Calculated properties

Calculations on Al₃As₂Sb (space group #156) (at the lattice parameters of Ga₃As₂Sb) with PBE yield a lowest zone-centre optic mode frequency (negative when imaginary) of 53.63 cm-1. Calculations on a sheet of MoTe2 (-1% biaxial strain in its plane) with PBEsol yield a lowest zone-centre optic mode frequency (negative when imaginary) of 118.3 cm-1. In the lab, unstrained InP (F-43m) shows a volume of 25.03 Å³/atom (diffraction). Calculations on wurtzite indium(III) phosphide (+3.6% [0001] uniaxial strain) with PET-OMat-S (machine-learned potential) yield a volume per atom of 27.0 Å³ per atom. With PBEsol, we obtain for CoAg₂Al (space group #156) (+1.5% strain along [11-20], no Poisson relaxation) a D(E) averaged from about 0.2 eV below to about 0.2 eV above EF of 0.654 states/eV per atom, an avg. Fermi velocity vF of 3.864 10⁵ m/s, a spin polarization near the Fermi level of -39.07 %, a ΔE vs. the undeformed cell of 1.787 meV per atom and a uniaxial stress σ (positive in tension) of 2.762 GPa. Calculations on V₆PdSi (space group #200) with PBE yield a ρ of 6.781 g/cm3, an average distance from each atom to its closest neighbor of 2.411 Å, a lattice parameter along the a axis of 4.759 Å and an avg. NN distance at the Pd site (12 neighbors) of 2.672 Å. With PBE, we obtain for K₂PbSnCl₆ (space group #123) a volume per atom of 35.7 Å³ per atom. Calculations on EuPtAlGe2 (space group Imm2) with PBEsol yield a ρ of 8.905 g/cm3, an average distance from each atom to its closest neighbor of 2.586 Å, a lattice parameter along the a axis of 4.237 Å, a unit-cell parameter b of 4.385 Å, a c-axis lattice parameter of 10.42 Å and a mean radius of the first coordination shell around the germanium site of 2.608 Å. With PBE+U, we obtain for K₄Ni₂VO₆ (space group #12) a maximum spin magnetic moment on a single atom of 0.940 μB. Calculations on AlGa₃N₂P₂ (space group #156) (biaxial ε∥ = +2.4%, (0001) plane) with PBEsol yield a volume per atom of 16.0 Å³ per atom. With PBEsol, we obtain for TaMoCo₂ (space group #65) a volume per atom of 13.0 Å³ per atom. Calculations on Zn₄GeSi₃P₈ (space group #81) with HSE06@PBE yield a computed energy gap of 1.96 eV. With r2SCAN, we obtain for Li₁₃Sn₅ (space group #164) (+1.6% strain along [1-100], no Poisson relaxation) an average distance from each atom to its closest neighbor of 2.800 Å, a minimum first-shell distance around Li of 2.763 Å and a longest Li–X distance (X = first-shell neighbor) of 3.420 Å.